Simulation summary

Crystal	Symmetry	System	Theory	Remark	Result	experiment
ordered LaI$_{2.25}$Br$_{0.75}$	Pmm2	-	r2SCAN+rVV10	-	density ρ 5.35 g/cc; ΔE vs. competing phases 8 meV atom⁻¹; cohesion energy 4.05 eV atom⁻¹	-
tantalum rhenium antimonide (TaReSb)	F-43m	-	PBE	-	computed VBM–CBM gap 0.00 eV	-
intermetallic SrZnIn	P-6m2	-	r2SCAN	-	mean atomic volume 27.5 Å3/atom	-
intermetallic BaAgBi	P6$_{3}$/mmc	-	HSE06	-	mean atomic volume 33.6 Å3/atom	volume 32.39 Å³/atom (diffraction)
ThSi2-type barium digermanide	-	compare: structure	LDA against the same structure	-	total energy in the local density approximation minus that of the lower structure in the attempt's report -6 meV atom⁻¹	-
NiPa2O6	P42/mnm	-	a Pourbaix diagram (r2SCAN+U, with tabulated energies of ions and oxides)	-	maximum fraction of atoms other than O and H dissolved or released as gas at pH 0 between 1.23 and 1.8 V 100 %; PBR based on oxygen-containing solid products at the largest decomposition driving force (pH 0, 1.23 to 1.8 V) 0.0; worst-case Pourbaix instability (pH = 0, E = 1.23 to 1.8 V) 0.21 eV atom⁻¹	-
Pa2Ru2Sn	P4/mbm	temperature: 1200	PET-MAD	-	mean linear thermal expansion coefficient from 300 to 1200 K by molecular dynamics with a universal interatomic potential 2.0 ppm/K	-
thallium platinum oxide (TlPt$_{2}$O$_{3}$)	R-3m	-	DD-r2SCANH with spin-orbit coupling	-	computed VBM–CBM gap 1.45 eV	-
RbFeO$_{2}$ (rubidium ferrite)	P2$_{1}$2$_{1}$2$_{1}$	-	r2SCAN+U	-	density ρ 4.26 g/cc	-
CaCu5-type YCo$_{5}$	-	-	r2SCAN	-	density ρ 7.73 g/cc; ΔE vs. competing phases 23 meV atom⁻¹; cohesion energy 4.68 eV atom⁻¹; density of states at the Fermi level 1.35 per eV per atom	density 7.69 g/cm³ (approximate)
cesium copper tungsten sulfide (CsCuWS$_{4}$)	I-4	-	PBE	-	mean atomic volume 29.3 Å3/atom	-
bismuth gold bromide (BiAuBr$_{6}$)	P-1	-	r2SCAN+rVV10	-	density ρ 5.95 g/cc; cohesion energy 2.35 eV atom⁻¹	-
Tl3CdF5	P4/nmm	-	HSE06	-	computed smallest direct gap 3.96 eV	-
B2 Cs1 O6 Ta1	Pmn2$_{1}$	-	r2SCAN+rVV10	-	density ρ 4.98 g/cc; ΔE vs. competing phases -19 meV atom⁻¹; cohesion energy 6.70 eV atom⁻¹	-
intermetallic ScNiPtGa$_{4}$	P4/mmm	-	r2SCAN	-	density ρ 8.85 g/cc; cohesion energy 4.36 eV atom⁻¹; density of states at the Fermi level 0.291 per eV per atom	-
BaSi5PN9	Cm	-	G₀W₀@r2SCAN	-	computed direct–fundamental quasiparticle gap difference (G₀W₀, electron–hole interaction neglected) 0.27 eV	-
ordered EuBeAs$_{0.5}$P$_{0.5}$	P-6m2	-	r2SCAN	metallic, and in good metals electrons carry most of the heat	average sound velocity v$_{m}$ 3.44 km s⁻¹; highest acoustic velocity v$_{max}$ over all propagation directions 5.33 km s⁻¹; lowest elastic wave velocity along any direction 2.81 km s⁻¹; polycrystalline specific acoustic impedance ρv_L 31.6 MRayl; κ$_{min}$ (Cahill, 300 K) 0.81 W/m-K	-
B1 Br1 N2 Sr2	R-3m	-	PBE	-	density ρ 3.67 g/cc; ΔE vs. competing phases -57 meV atom⁻¹; cohesion energy 4.97 eV atom⁻¹	B1 Br1 N2 Sr2 (trigonal): density 3.77 g/cm³ (X-ray density)
K2MnCl5	P4/mmm	-	r2SCAN+U+rVV10	-	maximum atomic magnetic moment μ$_{max}$ 3.75 μ_B; μ_0M_s 0.00 T; energy of the lowest non-ferromagnetic order relative to the ferromagnetic state -53 meV per magnetic atom	-
ZnMnFeF6	P42nm	-	a study of an altermagnet's splitting in HSE06 (with r2SCAN+U's k-mesh correction)	-	average altermagnetic splitting ⟨ΔE⟩ from HSE06 0.013 eV	-
B2 P1 Se3 W1	P-3m1	-	r2SCAN+rVV10	-	total magnetic moment per atom 0.00 μB per atom	-
EuBr$_{2}$ (europium dibromide)	Fm-3m	-	r2SCAN+rVV10	-	total magnetic moment per atom 2.33 μB per atom	-
BeAlB	P-3m1	-	r2SCAN	-	E$_{f}$ -0.07 eV atom⁻¹	-
Cs2NaAlF6	P-6m2	-	r2SCAN	-	total magnetic moment per atom 0.00 μB per atom	-
alpha-NaMnO2	C2/m	-	r2SCAN+U+rVV10	-	density ρ 4.29 g/cc; ΔE vs. competing phases -68 meV atom⁻¹	NaMnO2 (β, Pmmn): density 4.2 g/cm³
titanium palladium antimonide (Ti$_{3}$Pd$_{4}$Sb$_{4}$)	P-43m	-	PBE	-	density ρ 7.38 g/cc; cohesion energy 4.33 eV atom⁻¹	-
barium manganese oxide (BaMn$_{3}$O$_{4}$)	Ama2	-	r2SCAN+U	-	E$_{f}$ -2.11 eV atom⁻¹	-
intermetallic Li$_{11}$Sr$_{2}$Ga$_{6}$	R-3m	-	r2SCAN	-	mean atomic volume 19.1 Å3/atom	-
Cl1 I2 Rh1	C2/c	-	r2SCAN+rVV10	-	density ρ 5.59 g/cc; ΔE vs. competing phases 11 meV atom⁻¹; cohesion energy 3.05 eV atom⁻¹	-
thallium mercury titanium telluride (Tl$_{2}$HgTiTe$_{4}$)	I-42m	-	r2SCAN+rVV10	-	E$_{f}$ -0.45 eV atom⁻¹	-
Ca(O$_{2}$)$_{2}$ (calcium superoxide)	C2	-	r2SCAN	-	computed VBM–CBM gap 1.06 eV	-
cobalt beryllium arsenide (CoBeAs)	Pnma	-	r2SCAN	-	maximum atomic magnetic moment μ$_{max}$ 0.80 μ_B; μ_0M_s 0.25 T; absolute value of the spin polarization at E$_{F}$ 8 %; energy of the lowest non-ferromagnetic order relative to the ferromagnetic state 8.1 meV per magnetic atom	-